{"compound": "HfGeSiN₄", "space_group": "Cm", "method": "PBEsol", "volume [Å³ per atom]": 10.7}
{"compound": "YSc₂GaN₄", "space_group": "I-4m2", "method": "PBEsol", "volume [Å³ per atom]": 11.7}
{"compound": "Mg₇Tb₁₃Co₄", "space_group": "R3m", "method": "PBE", "volume [Å³ per atom]": 25.4}
{"compound": "Ga₂NP", "space_group": "R3m", "method": "PBE", "volume [Å³ per atom]": 16.1}
{"compound": "Pt₅PdGe₂Si", "space_group": "Amm2", "method": "rev-vdW-DF2", "volume [Å³ per atom]": 15.4}
{"compound": "LuGaO₃", "space_group": "Cm", "method": "SCAN", "volume [Å³ per atom]": 16.4}
{"compound": "15R-ZnS", "space_group": "R3m", "system": "under uniaxial strain of -1% in the [1-100] direction", "method": "PBE+D3(BJ)", "volume [Å³ per atom]": 19.5, "experiment": "unstrained ZnS (15-layer polytype, R3m): volume 19.85 Å³/atom (diffraction)"}
{"compound": "ordered Sn₀.₁₂₅Si₀.₃₇₅Ge₀.₅", "space_group": "R3m", "system": "-2.4% (10-10) biaxial strain", "method": "GFN1-xTB (tight binding)", "volume [Å³ per atom]": 23.6}
{"compound": "ordered In₀.₄Ga₀.₆Sb", "space_group": "R3m", "method": "PBEsol", "volume [Å³ per atom]": 31.0}
{"compound": "In₂GaAs₂Sb", "space_group": "P-3m1", "system": "-0.8% (0001) biaxial strain", "method": "PBE", "volume [Å³ per atom]": 23.9}
{"compound": "CdO", "space_group": "Fm-3m", "system": "under an applied pressure of 12 GPa", "method": "PBE", "volume [Å³ per atom]": 12.6, "experiment": "CdO (Fm-3m) at ambient pressure: volume 12.95 Å³/atom (diffraction)"}
{"compound": "HgZnS2", "space_group": "Cm", "system": "-1.5% biaxial strain in the (010) plane", "method": "r2SCAN", "volume [Å³ per atom]": 22.3}
{"compound": "ordered Si₀.₅Ge₀.₅", "space_group": "I2₁2₁2₁", "method": "r2SCAN", "volume [Å³ per atom]": 21.3}
{"compound": "InGa3Al2N6", "space_group": "Pm", "system": "+1% uniaxial strain along [010]", "method": "r2SCAN", "volume [Å³ per atom]": 11.8}
{"compound": "LiNbO3-type ZnSnO3", "space_group": "R3c", "system": "+2% uniaxial strain along [11-20]", "method": "MACE-MPA-0 (machine-learned potential)", "volume [Å³ per atom]": 11.8}
{"compound": "AlH₃", "space_group": "R-3c", "system": "-2.25% (10-10) biaxial strain", "method": "revPBE", "volume [Å³ per atom]": 8.4, "experiment": "unstrained AlH3 (Pnnm): volume 9.52 Å³/atom (293 K, diffraction)"}